First-principles data

trigonal CoNi2Si6 (No. 164) by rVV10 => density of states within about 0.2 eV of the Fermi level 0.215 states/eV per atom
trigonal Mo2S3Se5W2 (No. 156) by GFN1-xTB (tight binding) => volume 18.4 Å³ per atom
Ag2CuSn (Fm-3m) by MACE-MPA-0 (machine-learned potential) => lowest optical phonon at the zone centre (negative if imaginary) 78.47 cm⁻¹
cubic AuCu2Pt (No. 216) by EAM (force field) => volume 13.6 Å³ per atom
cubic GeNi4O8Ti (No. 216) by RPBE (remark: not the ground state; doubtful: it includes the strain energy of another functional's geometry) => energy of formation -1.22 eV per atom
cubic Ba2O6ScTa (No. 225), on the lattice of Ba2YTaO6 by HSE06 => calculated band gap 4.49 eV [expt.: unstrained Ba2O6ScTa (Fm-3m): band gap = 4.66 eV (powder, diffuse reflectance)]
cubic BiF6HgTl2 (No. 225) by PBEsol => density of states at the Fermi level 0.278 states/eV per atom
ZnF2 (Pbcn) by PBE => volume 11.9 Å³ per atom [expt.: ZnF2 (P42/mnm): volume = 11.56 Å³/atom (293 K, diffraction)]
cubic BiCl6CsRbTl (No. 216) by PBEsol => hole mass (harmonic mean over directions) 0.166 m_e
tetragonal SSe2TeZn4 (No. 111) by Stillinger-Weber (force field) => lowest optical phonon at the zone centre (negative if imaginary) 105.0 cm⁻¹
monoclinic Co2Mn3Ni7 (No. 10) by MEAM (force field) (remark: without LO-TO splitting) => top optical phonon 307 cm⁻¹
orthorhombic O5Ta2 (No. 65) by revPBE (remark: without LO-TO splitting) => top optical phonon 813 cm⁻¹
orthorhombic Hf2O8TiZr (No. 25), -2% biaxial strain in the (001) plane by PBE => hole mass (harmonic mean over directions) 3.106 m_e, energy relative to the unstrained cell 5.254 meV/atom, mean in-plane stress, positive in tension -2.041 GPa
BiOF (R-3m), -3.6% biaxial strain in the (0001) plane by LDA => calculated smallest direct gap 3.057 eV [expt.: unstrained BiOF (P4/nmm): band gap = 3.64 eV (optical gap)]
ilmenite-type MnNiO3 by r2SCAN+rVV10 => net moment 0.20 μB per atom [expt.: saturation moment per atom = 0.088 μB (298 K, room temperature, not ground state)]
rhombohedral GeN8Si4Zr (No. 160) by GFN1-xTB (tight binding) => hole mass (harmonic mean over directions) 1.034 m_e
hexagonal S2W (No. 194) by r2SCAN+D3(BJ)-ATM => volume 18.2 Å³ per atom [expt.: volume = 17.68 Å³/atom (diffraction)]
NbRu (P4/mmm), at 10 GPa by PBEsol => lattice constant a 2.992 Å, lattice constant c 3.325 Å, density 10.82 g/cm³, mean distance to the nearest neighbour 2.691 Å, shortest distance from Ru to its first shell of neighbours 2.691 Å, longest distance from Ru to its first shell of neighbours 3.325 Å [expt.: NbRu (β' martensite, tetragonal, P4/mmm) at ambient pressure: a = 3.106 Å (intermediate-temperature phase)]
AgAl (P-6m2), +1% biaxial strain in the (0001) plane by PBEsol => strain normal to the (0001) plane -0.944 %
BaZrSe3 (P63/mmc), on the lattice of BaZrS3 by PBE => density of states within about 0.2 eV of the Fermi level 0.242 states/eV per atom
Ni2In-type GaMnPt, spins alternating (10-10) planes by PBE => volume 15.1 Å³ per atom [expt.: GaMnPt (P63/mmc): volume = 15.08 Å³/atom (diffraction)]
NaCl-type INa by rev-vdW-DF2 => volume 33.6 Å³ per atom [expt.: volume = 33.90 Å³/atom (diffraction)]
WVO4 (P2/m), +1.5% uniaxial strain along [001] by PBE => net moment 0.00 μB per atom
orthorhombic BaO6PbTi2 (No. 25) by MACE-MPA-0+D3(BJ) (machine-learned potential) (remark: doubtful: it relaxed to a cell whose proportions differ from the given one's by over 8%) => volume 12.9 Å³ per atom